{"formula": "CsCl-type KH", "sg": "Pm-3m", "case": "+1.2% biaxial strain in the (001) plane", "xc": "LDA", "low-frequency dielectric constant": 10.0}
{"formula": "BaCaMgTe3", "sg": "Cmcm, orthorhombic", "case": "(100) in-plane biaxial strain of -1.5%", "xc": "GGA-PBEsol", "low-frequency dielectric constant": 13.2}
{"formula": "YHgO6I", "sg": "P312, trigonal", "case": "at the lattice parameters of AcHgO6I", "xc": "r²SCAN", "low-frequency dielectric constant": 62.7}
{"formula": "Ga2AlPAs2", "sg": "P3m1, trigonal", "xc": "GGA-PBEsol", "remark": "doubtful", "low-frequency dielectric constant": 13.7}
{"formula": "CsLi2F3", "sg": "I4/mmm, tetragonal", "xc": "GGA-PBEsol", "low-frequency dielectric constant": 11.9}
{"formula": "Cs2TeO4", "sg": "I-42m, tetragonal", "xc": "LDA", "low-frequency dielectric constant": 4.5}
{"formula": "CdIn2S4", "sg": "I-42m", "case": "+1.5% shear strain between [001] and [100]", "xc": "r²SCAN", "low-frequency dielectric constant": 9.0, "experiment": "unstrained CdIn2S4 (Fd-3m): static permittivity = 17"}
{"formula": "InScZnO4", "sg": "R3m", "xc": "GGA-PBEsol", "low-frequency dielectric constant": 13.6}
{"formula": "ordered Ba1.5Sr1.5BPO3", "sg": "P-6m2, hexagonal", "xc": "r²SCAN", "low-frequency dielectric constant": 13.5}
{"formula": "Ba2LaNbO6", "sg": "R-3, rhombohedral", "case": "(0001) in-plane biaxial strain of -0.8%", "xc": "r²SCAN", "low-frequency dielectric constant": 68.4, "experiment": "unstrained Ba2LaNbO6 (C2/m): static permittivity = 45 (Hakki-Coleman resonator)"}
{"formula": "Ca2V2O7", "sg": "P-1, triclinic", "xc": "r²SCAN", "low-frequency dielectric constant": 13.5}
{"formula": "CsPdO6Br", "sg": "P312, trigonal", "xc": "GGA-PBEsol", "low-frequency dielectric constant": 9.0}
{"formula": "InGaScAsS3", "sg": "Cm, monoclinic", "xc": "GGA-PBEsol", "remark": "doubtful", "low-frequency dielectric constant": 12.3}
{"formula": "Ca3PbS4", "sg": "P4/mmm, tetragonal", "xc": "GGA-PBEsol", "remark": "doubtful", "low-frequency dielectric constant": 21.0}
{"formula": "B7NP6", "sg": "R3, rhombohedral", "xc": "r²SCAN", "low-frequency dielectric constant": 9.0}
{"formula": "Ca2ThS4", "sg": "Cmmm, orthorhombic", "case": "-4.5% [001] uniaxial strain", "xc": "GGA-PBEsol", "low-frequency dielectric constant": 11.9}
{"formula": "YNbO4", "sg": "I41/amd, tetragonal", "xc": "GGA-PBEsol", "low-frequency dielectric constant": 13.0}
{"formula": "Ra4TeSeF4", "sg": "Cmmm, orthorhombic", "xc": "GGA-PBEsol", "low-frequency dielectric constant": 13.8}
{"formula": "Cs3SO4H", "sg": "P-43m, cubic", "xc": "GGA-PBEsol", "low-frequency dielectric constant": 7.7}
{"formula": "Li2RbPSe4", "sg": "I-42m, tetragonal", "xc": "r2SCAN+D4", "low-frequency dielectric constant": 7.3}
{"formula": "CsNa2SbSe4", "sg": "I-42m", "xc": "r²SCAN", "low-frequency dielectric constant": 7.2}
{"formula": "BeZn5SSe5", "sg": "Pm, monoclinic", "case": "under 1 GPa", "xc": "GGA-PBEsol", "low-frequency dielectric constant": 9.6}
{"formula": "NaLa2C3O9F", "sg": "P-6m2, hexagonal", "xc": "GGA-PBEsol", "low-frequency dielectric constant": 10.6}
{"formula": "KLi2SbS4", "sg": "I-42m, tetragonal", "case": "+1.5% shear deformation between [110] and [001]", "xc": "r²SCAN", "low-frequency dielectric constant": 7.4}